With DFT (r2SCAN), we obtain for Mo₃Ta₄ [#12] a mean density of states in a window of roughly ±0.2 eV centred on EF of 0.690 states/eV per atom.
With B1WC, we obtain for CuYTe₂ [#164] a calculated smallest direct gap of 1.509 eV.
Calculations on W₃S₂Se₂Te₂ [#156] (pressure: 1.5 GPa) with evGW@r²SCAN (remark: doubtful: the step to a band edge, which was taken from another method's bands, may not hold here) yield a calculated smallest direct gap of 2.125 eV.
With HSE12s, we obtain for Ga₄Hg₃PdBa₂ [#115] a volume per atom of 24.7 Å^3/atom.
Calculations on Ge₃Cl₂Br₄ [#164] (under biaxial strain of +3.6% in the (0001) plane, other dimensions fixed) with rev-vdW-DF2 yield an E_strained − E_unstrained of 11.37 meV/atom and a mean in-plane stress σ∥ (positive = tensile) of 1.791 GPa.
With hybrid DFT (HSE06), we obtain for Hf2CuCo3 [P63/mmc] a net magnetic moment μ of 0.62 μB/atom.
Calculations on AgCuAl₂O₄ [#187] with DFT (r2SCAN) yield a second-order elastic constant C33 of 549.5 GPa, a second-order elastic constant C44 of 23.91 GPa and a Voigt-Reuss-Hill Poisson ratio ν_VRH of 0.326.
With revTPSS, we obtain for Pu [#70] ((010) in-plane biaxial strain of +3.6%) a mean density of states in a window of roughly ±0.2 eV centred on EF of 2.184 states/eV per atom and a mean carrier speed at the Fermi energy of 2.320 10⁵ m/s.
Calculations on delafossite GaCuO₂ with evGW0@PBEsol yield a calculated VBM–CBM gap of 2.32 eV. As measured, it has a band gap of 2.55 eV (powder, optical absorption).
With EAM (force field), we obtain for NiPt [#59] (uniaxial [001] strain of -2%) a volume per atom of 12.6 Å^3/atom.
With DFT (LDA), we obtain for RhCo₃Pt₂ [#25] (remark: doubtful: it includes the strain energy of another functional's geometry) a formation enthalpy of 0.07 eV atom⁻¹.
With DFT (r2SCAN), we obtain for Hg₂SnZn₃S₆ [#1] a bulk elastic modulus of 59 GPa.
With DFT-PBEsol, we obtain for AlZnRhIr [#215] a volume per atom of 13.2 Å^3/atom.
With DFT (LDA), we obtain for ZrSe₂ [#29] a calculated VBM–CBM gap of 0.46 eV. Experiment gives ZrSe2 (P-3m1) a band gap of 1.2 eV.
Calculations on AlTlCs₂Cl₆ [#225] ((111) in-plane biaxial strain of +0.75%) with TASK yield a directionally averaged hole effective mass (harmonic mean) of 1.538 m₀.
With MS0, we obtain for InGa3S4 [R3m] (at 8 GPa) a conduction-band effective mass of 0.46 m₀.
Calculations on Al4NP2Sb [P1] with AM05 (remark: doubtful: it includes the strain energy of another functional's geometry) yield an E − E(Pm order, 46% unlike pairs) of 0.008 meV/atom.
Calculations on C₇H₆ClN₃O₄S₂ [#1] with rVV10 (remark: doubtful: the cell isn't fully relaxed) yield a formation enthalpy of -0.35 eV atom⁻¹.
With DFT (r2SCAN), we obtain for delafossite AlCuO₂ [#166] (uniaxial [0001] strain of +1%) an E_strained − E_unstrained of 1.632 meV/atom and a σ_uniaxial (tensile > 0) of 5.523 GPa.
Calculations on ZnPb₂MgSe₄ [#82] with TASK yield a conduction-band effective mass of 0.50 m₀.
With DFT-PBEsol, we obtain for Sc₂SbSe [#166] a mean density of states in a window of roughly ±0.2 eV centred on EF of 0.478 states/eV per atom, a mean carrier speed at the Fermi energy of 4.906 10⁵ m/s, a modulus of rigidity (Hill average) of 46.18 GPa, a modulus of elasticity (Hill average) of 116.1 GPa, a second-order elastic constant C11 of 133.7 GPa and a second-order elastic constant C12 of 39.33 GPa.
Calculations on Bi₂S₃ [#11] with SOGGA yield a bulk elastic modulus of 23 GPa. Experimentally, Bi2S3 (Pnma) has a bulk modulus of 36.6 GPa (pressure-volume equation of state).
With HSE06+BSE, we obtain for C₈H₄N₂ [#14] an electron–hole binding energy of the lowest direct excitonic state of 1.460 eV, an energy of the first bright exciton of 2.888 eV and a BSE refractive index at 589 nm of 1.935.
With DFT (r2SCAN), we obtain for Ni₅PtFe₂ [#65] ((001) in-plane biaxial strain of +1.5%) a mean density of states in a window of roughly ±0.2 eV centred on EF of 0.609 states/eV per atom, a spin polarization ratio near the Fermi energy of -53.85 % and a max. atomic spin moment ms of 3.232 μ_B.
Calculations on In₂CuAg₂ [#12] with OFR2 yield a calculated VBM–CBM gap of 0.00 eV.
Calculations on C15H15N3O2 [P-1] (at 1 GPa) with rVV10 yield a conduction-band effective mass of 3.20 m₀.
With rev-vdW-DF2, we obtain for CdCN₂ [#166] a crystallographic density Dx of 4.727 g/cm^3, a mean distance to the closest neighbouring atom of 1.523 angstrom, an a-axis lattice constant of 3.562 angstrom, a unit-cell parameter c of 14.62 angstrom and an average distance from the Cd site to its 2 nearest neighbors of 2.381 angstrom. When it is measured, a = 3.532, c = 14.555 Å (diffraction).
With r²SCAN+SOC, we obtain for 211 MAX phase AlHf₂C a formation enthalpy of -0.80 eV atom⁻¹.
With DFT-PBEsol, we obtain for BAlPSb [I212121] a formation enthalpy of 0.05 eV atom⁻¹.
With HISS, we obtain for C10H4Br2N4S4 [P21/c] (at 1 GPa) a calculated smallest direct gap of 2.031 eV and a directionally averaged hole effective mass (harmonic mean) of 1.051 m₀.
With rev-vdW-DF2, we obtain for Ga₂Mn₂S₅ [#164] (in the ferromagnetic phase) a volume per atom of 19.4 Å^3/atom.
Calculations on Co₄YNaO₈ [#216] (under biaxial strain of -3% in the (001) plane, other dimensions fixed) with DFT (r2SCAN) yield a mean in-plane stress σ∥ (positive = tensile) of -12.84 GPa.